Simulation summary

## WSe3 (P4/nmm, no. 129)
SCAN results
remark: doubtful
average DOS within approximately ±0.2 eV of the Fermi level: 0.279 states/eV per atom

## SnO2 (P42/nmc), on the lattice of ZrO2
HSE06 hybrid DFT results
computed bandgap: 2.2 eV
observed: unstrained SnO2 (rutile, P42/mnm): band gap = 3.8 eV (powder, UV-vis-NIR diffuse reflectance)

## NbMoS4 (P-6m2, no. 187), uniaxial [11-20] strain of -1.5%
rev-vdW-DF2 results
average DOS within approximately ±0.2 eV of the Fermi level: 0.435 states/eV per atom
strain energy per atom: 2.332 meV/atom
applied uniaxial stress (σ > 0 for tension): -2.748 GPa

## ZrSiO4 (Imm2), +1.2% shear strain between [100] and [001]
DFT (PBE) results
remark: doubtful
directionally averaged hole effective mass (harmonic mean): 2.857 m₀

## post-perovskite CaIrO3, at 4 gigapascals
DFT (PBE) results
spin polarization ratio near the Fermi energy: -11.69 %

## WTiV2Si4 (Pmm2, no. 25), -1.5% (100) biaxial strain
MACE-MPA-0 (machine-learned potential) results
V/N: 14 Å3/atom

## ordered Co2Hf0.5Zr0.5Si2 (C2/m, no. 12), uniaxial [100] strain of +3%
DFT (PBEsol) results
longest Co–neighbour distance in the first coordination sphere: 2.245 Å
average lateral strain: -0.756 %

## CuInSe2, 2D sheet, fixed CuInTe2 cell
PBEsol+D3(BJ) results
E_vac − E_VBM: 5.2 eV

## Li2GeWTe6 (R3, no. 146)
PET-MAD-S 1.6 (machine-learned potential) results
C11: 47.95 GPa
C12: 25.33 GPa
C13: 32.27 GPa
C33: 38.78 GPa
C44: -79.21 GPa

## TiGe2O6 (C222, no. 21)
MACE-MPA-0 (machine-learned potential) results
frequency of the lowest Γ-point optical mode (negative values denote imaginary frequencies): -74.90 cm⁻¹

## Na3ScI6 (Fm-3m, no. 225), at 4.5 gigapascals
HSE06 hybrid DFT results
computed lowest direct bandgap: 3.098 eV

## ordered Ta0.4Nb0.6P (Amm2, no. 38)
PET-OMAD-S (machine-learned potential) results
V/N: 16 Å3/atom

## HfGeSi4N8 (R3m, no. 160)
DFT-LDA results
V/N: 9 Å3/atom

## TiMoAl2 (Amm2, no. 38)
SCAN results
average DOS within approximately ±0.4 eV of the Fermi level: 0.653 states/eV per atom

## ordered Ga1.5Al0.5O3 (Cm, no. 8)
WC results
computed lowest direct bandgap: 2.410 eV
observed: Ga1.5Al0.5O3 (alloy, monoclinic beta, C2/m): band gap = 5.15 eV (film, XPS energy loss onset)

## Sc2Al3B3N8 (Pm)
r2SCAN meta-GGA results
crystal density: 3.445 g/cm³
mean nearest-neighbor separation: 1.720 Å
lattice parameter a: 5.440 Å
unit-cell parameter b: 3.007 Å
lattice parameter c: 9.292 Å
angle between the a and c axes of the conventional cell: 90.06 deg

## Co3Ni4Cu3 (P3m1, no. 156), +2% equibiaxial strain in (0001), other strain components zero
DFT (PBEsol) results
average DOS within approximately ±0.2 eV of the Fermi level: 0.960 states/eV per atom
spin polarization ratio near the Fermi energy: -56.13 %
highest spin magnetic moment among all atomic sites: 1.794 Bohr magnetons
strain energy per atom: 12.79 meV/atom
mean in-plane normal stress in the tension-positive convention: 9.112 GPa

## NbN (Fm-3m)
DFT (PBEsol) results
speed of sound (shear waves, polycrystal): 4.020 km s⁻¹
Debye characteristic temperature from elastic data: 612.3 K
observed: Debye temperature = 363 K (calorimetric, heat capacity); NbN (hexagonal epsilon-NbN, P63/mmc): transverse speed of sound = 4.91 km/s (ceramic, 300 K, ultrasonic interferometry)

## ordered Hg0.5Cd0.5S (P4/mmm, no. 123), fixed HgZnS2 cell
DFT (PBEsol) results
mean nearest-neighbor separation: 2.627 Å
mean distance d_avg of the 6 nearest atoms from the Cd site: 2.637 Å

## zinc blende CdTe, +1.2% (001) biaxial strain
PET-OMAD-S (machine-learned potential) results
frequency of the lowest Γ-point optical mode (negative values denote imaginary frequencies): 140.6 cm⁻¹

## ordered In0.5Ga0.5S (P-6m2, no. 187), fixed InGaSe2 cell
PBE+D3(BJ) results
computed lowest direct bandgap: 0.530 eV

## Ta2O5 (I4/mmm, no. 139)
r2SCAN meta-GGA results
computed lowest direct bandgap: 2.149 eV
observed: Ta2O5 (Amm2): band gap = 4.0 eV (powder, diffuse reflectance)

## PdCo3Si4 (Pm, no. 6)
revPBE results
ΔEf: -0.4 eV/atom

## ZrWSSe3 (P3m1, no. 156)
PBE+D3(BJ) results
V/N: 21 Å3/atom